First-principles data

Formula; Symmetry; System; Functional; Remark; Result; lab value
tetragonal As1 Ga3 Sb2; I-4m2; uniaxial [001] strain of -2.4%; DFT (PBEsol); "doubtful: differences from other cells or methods may come from unequal k-meshes, smearings or other settings; without LO-TO splitting"; top zone-centre optical mode 239 cm-1; -
Pd; -; -; DFT (PBEsol); -; "elastic constant C44 74.40 GPa; Hill-averaged Poisson ratio 0.382; longitudinal acoustic velocity (polycrystalline average) 4.747 km s⁻¹; shear sound speed (polycrystalline) 2.076 km s⁻¹; Debye temperature from elastic wave velocities 286.0 K"; C44 = 71.7 GPa (single crystal, 300 K, adiabatic), Poisson's ratio = 0.39 (fcc), longitudinal speed of sound = 4540 m/s (fcc, 293 K), transverse speed of sound = 1900 m/s (fcc), Debye temperature = 275 K (from elastic constants, elastic constants extrapolated to 0 K)
trigonal As1 Cd2 I1; P3m1; sheared by +1.5% between the [0001] and [1-100] axes; PET-OMAD-S+D3(BJ) (machine-learned potential); -; wavenumber of the lowest-lying optical phonon at the Brillouin zone centre (negative if imaginary) 34.72 cm-1; -
NaFeF3; Cmcm; no spin; DFT (PBE); -; ΔE relative to the FM-initialized calculation 1340 meV per Fe atom; -
orthorhombic ordered Mg0.75Zn0.25O; Imm2; ε = +2% along [100], all other strain components zero; DFT (PBEsol); -; conduction-band effective mass 0.29 m0; -
orthorhombic ordered Hf0.25Zr0.75O2; Pmm2; -; DFT (PBEsol); -; calculated smallest direct gap 4.219 eV; -
CuTe; -; sheet, +1.5% biaxial strain in its plane; DFT (PBE); without LO-TO splitting; top zone-centre optical mode 188 cm-1; -
rhombohedral ordered Si0.5Ge0.2Sn0.3; R3m; -; PET-OMAD-S (machine-learned potential); -; cell volume per atom 24.4 Å³/atom; -
B2 AlCo; Pm-3m; -; EAM (force field); -; bulk modulus 131 GPa; bulk modulus = 162 GPa
cubic Ag1 F6 Na2 Sc1; Fm-3m; -; DFT (PBEsol); -; cell volume per atom 16.2 Å³/atom; -
orthorhombic Hf2 Ni3 Si4; Cmce; +1% equibiaxial strain in (001); optB88-vdW; -; "electronic density of states near the Fermi level (within about 0.4 eV) 0.417 states/eV per atom; strain energy 2.672 meV/atom; mean in-plane stress σ∥ (positive = tensile) 2.907 GPa"; -
trigonal C4 Hf1 Si3; P3m1; P = 1.5 GPa; DFT (PBEsol); -; conduction-band effective mass 0.42 m0; -